First-principles data

crystal & space group & functional & formation energy per atom [eV atom⁻¹] & expt. \\
\hline
Rh2Cu & C2/m & r2SCAN & 0.07 & - \\
Ca2MgRh4Sb3 & No. 115 & r2SCAN & -0.76 & - \\
Sc3AgAl2 & P4/mmm & r2SCAN & -0.40 & - \\
Cs4Ga2S5 & No. 2 & r2SCAN+rVV10 & -1.33 & - \\
Hf4CoCuAs2 & No. 6 & r2SCAN & -0.73 & - \\
Li2Cu2IrO6 & No. 12 & r2SCAN & -1.13 & - \\
Y16Mg3Ir4Al & R3m & r2SCAN & -0.48 & - \\
YCoSi2 & No. 11 & r2SCAN & -0.75 & - \\
Zr3Mn2Ni & No. 123 & r2SCAN & -0.13 & - \\
K2PS5 & No. 2 & r2SCAN+rVV10 & -0.85 & - \\
Sr5O(AsO4)3 & No. 176 & r2SCAN & -2.47 & - \\
Ca3La2Ag9 & No. 21 & r2SCAN & -0.20 & - \\
BaMg2Ge2 & No. 139 & r2SCAN & -0.56 & - \\
HfIr2Si2 & No. 129 & r2SCAN & -0.92 & - \\
Ca5Pt2 & No. 15 & r2SCAN & -0.74 & - \\
BaLa2CrN4 & No. 63 & r2SCAN & -1.18 & - \\
Ta2Ru6B & No. 225 & r2SCAN & -0.37 & - \\
Hf3Zr2Si4 & No. 14 & r2SCAN & -0.92 & - \\
calcium magnesium tungstate (Ca2MgWO6) & No. 14 & r2SCAN & -3.01 & - \\
Cu3Mn3O8 & No. 212 & r2SCAN+U & -1.46 & - \\
Sc6Ge2P3Se & C2/m & r2SCAN & -1.43 & - \\
In4CrBr7 & No. 12 & r2SCAN+U+rVV10 & -0.80 & - \\
ZnSc6S4 & No. 63 & r2SCAN & -1.63 & - \\
RbGdF4 & No. 123 & r2SCAN & -3.92 & - \\
ScRuCuGa & No. 216 & r2SCAN & -0.39 & - \\
Cs2NaBi & No. 63 & r2SCAN+rVV10 & -0.52 & - \\
Ba2Ni4Ga3Sn & P-4m2 & r2SCAN & -0.29 & - \\
cerium dialuminide (CeAl2) & No. 227 & r2SCAN & -0.52 & formation enthalpy -150 kJ/mol (powder, 300 K, direct isoperibol calorimetry) \\
C24H38Si2 & P-1 & r2SCAN+rVV10 & -0.13 & - \\
SmCoSb2 & No. 129 & r2SCAN & -0.68 & - \\
K4BaV2S8 & No. 72 & r2SCAN+rVV10 & -1.50 & - \\
IrAsSe & No. 61 & r2SCAN & -0.59 & - \\